First-principles data

Within r2SCAN meta-GGA, TaMoB2 (space group Amm2, No. 38) is found to have a bulk elastic modulus of 312 GPa.

Within r2SCAN meta-GGA, Sc6Sn2O (space group P-3m1, No. 164) is found to have a bulk elastic modulus of 85 GPa.

Within r2SCAN meta-GGA, Ba3In2O5Cl2 (space group I4/mmm) is found to have a bulk elastic modulus of 73 GPa.

RaMg2Pt (space group Cmcm, No. 63) was studied in r2SCAN+rVV10, where its bulk elastic modulus equals 38 GPa.

K2Ge2Si2O7 (space group P-3m1, No. 164) was studied in r2SCAN meta-GGA, where its bulk elastic modulus equals 64 GPa.

Sc2BiTe (space group Pbcm, No. 57) was studied in DFT (PBEsol), where its bulk elastic modulus equals 66 GPa.

MoCr7 (space group R-3m, No. 166) was studied in r2SCAN meta-GGA, where its bulk elastic modulus equals 118 GPa.

Within r2SCAN+rVV10, ScAsTe (space group Pnma) is found to have a bulk elastic modulus of 77 GPa.

YSc4O (space group Cmcm, No. 63) was studied in r2SCAN meta-GGA, where its bulk elastic modulus equals 67 GPa.

Within r2SCAN meta-GGA, Y6BiS3 (space group P2_1/m, No. 11) is found to have a bulk elastic modulus of 71 GPa.

Within r2SCAN meta-GGA, Cu4Au3Al (space group P4/mmm, No. 123) is found to have a bulk elastic modulus of 155 GPa.

Mg24Ni7CoO32 (space group Pm-3m, No. 221) was studied in r2SCAN+U, where its bulk elastic modulus equals 177 GPa.

K2W2O7 (space group P2_1/c, No. 14) was studied in r2SCAN meta-GGA, where its bulk elastic modulus equals 60 GPa.

Within r2SCAN+rVV10, Cu2HgSiS4 (space group I-42m, No. 121) is found to have a bulk elastic modulus of 85 GPa.

Co2BeSi (space group Fm-3m) was studied in r2SCAN meta-GGA, where its bulk elastic modulus equals 241 GPa.

Ta8Rh (space group R-3, No. 148) was studied in r2SCAN meta-GGA, where its bulk elastic modulus equals 213 GPa.

Within r2SCAN meta-GGA, Sc7Mg5 (space group Cm) is found to have a bulk elastic modulus of 49 GPa.

Sr2ZnTeO6 (space group P2_1/c, No. 14) was studied in r2SCAN meta-GGA, where its bulk elastic modulus equals 139 GPa.

Within r2SCAN meta-GGA, Mg3Te2Se (space group Cc, No. 9) is found to have a bulk elastic modulus of 41 GPa.

Ba2Cu2S3 (space group C2/m, No. 12) was studied in r2SCAN meta-GGA, where its bulk elastic modulus equals 48 GPa.

Ta2NbAu2 (space group I4/mmm, No. 139) was studied in r2SCAN meta-GGA, where its bulk elastic modulus equals 203 GPa.

Within r2SCAN meta-GGA, Pd5S2 (space group C2/c, No. 15) is found to have a bulk elastic modulus of 132 GPa.

Mo2OsB2 (space group Pnnm, No. 58) was studied in r2SCAN meta-GGA, where its bulk elastic modulus equals 339 GPa.

C49 TiSi2 was studied in r2SCAN meta-GGA, where its bulk elastic modulus equals 135 GPa. In experiments on TiSi2 (Fddd), the bulk modulus is 148.9 GPa (single crystal, Hill average of Nakamura's measured elastic constants).

Within r2SCAN meta-GGA, Hf6CoGa2 (space group P-62m, No. 189) is found to have a bulk elastic modulus of 127 GPa.

Within r2SCAN+rVV10, NaSnP (space group P6_3mc, No. 186) is found to have a bulk elastic modulus of 36 GPa.

Ni5Rh6 (space group P-1, No. 2) was studied in r2SCAN meta-GGA, where its bulk elastic modulus equals 226 GPa.

Pr12Ni6In (space group Im-3, No. 204) was studied in r2SCAN meta-GGA, where its bulk elastic modulus equals 48 GPa.

Cs2PbBr6 (space group Fm-3m, No. 225) was studied in r2SCAN+rVV10, where its bulk elastic modulus equals 15 GPa.

Within r2SCAN+rVV10, Sr5Sb3 (space group P6_3/mcm, No. 193) is found to have a bulk elastic modulus of 34 GPa.

YInTe3 (space group R3m, No. 160) was studied in r2SCAN+rVV10, where its bulk elastic modulus equals 30 GPa.

Sc3Zr2Sb3 (space group P63/mcm) was studied in r2SCAN meta-GGA, where its bulk elastic modulus equals 93 GPa.